hexagonal close-packed sodium / DFT (PBEsol) (remark: doubtful) / mean distance to the nearest neighbour 3.658 Å / lattice constant a 3.658 Å / lattice constant c 6.129 Å / shortest distance from Na to another atom 3.658 Å [measured: a = 3.767, c = 6.154 Å (α)]
Ta2MoCN2 (space group Amm2) / DFT (r2SCAN) / formation energy -0.9 eV per atom
Hf$_{2}$NbCN$_{2}$ (space group P3m1, No. 156) / PET-OMat-S (machine-learned potential) (remark: without LO-TO splitting) / highest zone-center phonon frequency 628 cm⁻¹
Mo3Ag (space group Cmmm) / DFT (r2SCAN) / bulk modulus 210 GPa
AlB2-type titanium diboride, at 7.5 GPa / PET-OMAD-S (machine-learned potential) / elastic constant C44 261.3 GPa / Poisson's ratio (Hill average) 0.129 / longitudinal speed of sound in a polycrystal 11.53 km/s / transverse speed of sound in a polycrystal 7.525 km/s / elastic Debye temperature 1221 K [measured: TiB2 (AlB2 type, P6/mmm) at ambient pressure: Poisson's ratio 0.11; TiB2 (P6/mmm) at ambient pressure: longitudinal speed of sound 11.3 km/s (ceramic, elastic shock wave velocity), transverse speed of sound 7000 m/s, or 7 km/s (ceramic), Debye temperature 842 K; TiB2 (hexagonal, P6/mmm) at ambient pressure: C44 250 GPa (single crystal, 298 K)]
marcasite-type osmium diphosphide / DFT (r2SCAN) / calculated smallest direct gap 1.297 eV
Sn2GeSi (space group P-4m2), +3% uniaxial strain along [001] / MS2 / calculated smallest direct gap 0.257 eV
RuAgCu2 (space group P3m1) / PET-OMAD-S (machine-learned potential) / bulk modulus 174 GPa
TiCoCu$_{2}$ (space group P4mm, No. 99) / PET-OMat-S (machine-learned potential) / shear modulus (Hill average) 30.55 GPa / Young's modulus (Hill average) 85.75 GPa / elastic constant C11 172.1 GPa / elastic constant C12 170.9 GPa / elastic constant C13 113.3 GPa / elastic constant C33 196.0 GPa
D022-TiGa$_{3}$ / DFT (PBE) / volume 16 Å³ per atom [measured: volume 15.67 Å³/atom (diffraction)]
Pb2MgS2Se (space group P-3m1) / PET-OMAD-S (machine-learned potential) / shear modulus (Hill average) 30.12 GPa / Young's modulus (Hill average) 76.94 GPa / elastic constant C11 86.16 GPa / elastic constant C12 36.25 GPa / elastic constant C13 43.99 GPa / elastic constant C33 100.9 GPa
Y$_{4}$Sb$_{3}$P (space group Pm$\bar{3}$m, No. 221) / DFT (PBEsol) / shear modulus (Hill average) 41.74 GPa / Young's modulus (Hill average) 104.4 GPa / highest zone-centre vibration of the computed cell 196.6 cm⁻¹ / energy of mixing from YSb and YP in the Fm-3m structure 79.07 meV/atom / Poisson's ratio (Hill average) 0.250 / longitudinal speed of sound in a polycrystal 4.663 km/s